DFT results

Calculations on Sr3Mg2In3 [Cmcm] with r²SCAN yield an ε_1 at 633 nm of -8.9 and an ε_2 at 633 nm of 18.
Calculations on Tl4CeY3Se8 [R-3m] with r²SCAN+rVV10 yield an average QTAIM charge of Tl of 0.57 e, an average QTAIM charge of Ce of 1.78 e, an average QTAIM charge of Y of 1.95 e and an average QTAIM charge of Se of -1.24 e.
With r²SCAN, we obtain for monoclinic TmO2H a conduction-band density-of-states effective mass of 0.45 m0, an effective conduction band density of states (300 K) of 7.6e+18 cm^-3, an energy separation between the two lowest conduction bands of 0.53 eV, a valence-band hole effective mass of 1.5 m0, a m_dh* of 2.5 m0 and a 300 K effective density of valence-band states N_V of 9.7e+19 cm^-3.
With r²SCAN, we obtain for YPd2CuAl4 [R-3m] an optical absorption per unit volume of a small spherical particle in water between 400 and 700 nm of 21 μm²/μm³ and an optical absorption per unit volume of a small spherical particle in water between 700 and 1350 nm of 5.7 μm²/μm³.
With r²SCAN, we obtain for CaY3Zn2 [P4/mmm] an imaginary part of the dielectric constant due to interband transitions at 0.5 eV of 49, an imaginary part of the dielectric constant due to interband transitions at 0.75 eV of 44, an imaginary part of the dielectric constant due to interband transitions at 1 eV of 35, an imaginary part of the dielectric constant due to interband transitions at 1.25 eV of 24, an imaginary part of the dielectric constant due to interband transitions at 1.5 eV of 23 and an imaginary part of the dielectric constant due to interband transitions at 2 eV of 15.
Calculations on Al2C3N6 [R-3c] with r²SCAN yield an electric field gradient V_zz at N of 2.15 ×10²¹ V/m², a η of the EFG at N of 0.91, a size of the N NMR quadrupolar coupling C_Q of 1.06 MHz and a highest nuclear quadrupole resonance frequency of nitrogen of 1.04 MHz.
With r²SCAN+rVV10, we obtain for InLa5Se4 [I4/m] an elastic tensor component C16 of 24.9 GPa.
Calculations on PtV8 [I4/mmm] with r²SCAN yield an energy width ΔE of the hyperbolic window of 0.00 eV and a mean imaginary dielectric constant ε₂ due to interband transitions at wavelengths of 800 to 2500 nm of 54.
Calculations on ScAu [Pm-3m] with r²SCAN yield an average volume per atom of 19.4 Å3/atom. In experiments on it, the volume is 19.14 Å³/atom (diffraction).
Calculations on CoAgTe4 [C2/m] with r²SCAN+rVV10 yield an optical absorption per unit volume of a small spherical particle in water between 400 and 700 nm of 15 μm²/μm³ and an optical absorption per unit volume of a small spherical particle in water between 700 and 1350 nm of 3.6 μm²/μm³.
Calculations on Ga2Ta4N [Pbam] with r²SCAN yield a reflectance at a wavelength of 450 nm of 50 %, a reflectance at a wavelength of 550 nm of 50 %, a reflectance at a wavelength of 633 nm of 52 % and a reflectance at a wavelength of 650 nm of 52 %.
Calculations on ZnRbP3O9 [R32] with r²SCAN yield an O 2p orbital occupancy per atom of 5.1 and a centroid of the occupied O 2p PDOS (E_VBM = 0) of -2.87 eV.